Benchmark for RbC4O3SF9 (P21/c)

Volume: calculated: r2SCAN+rVV10 12.89 Å³/atom | lab: 13.57 Å³/atom (173 K, diffraction)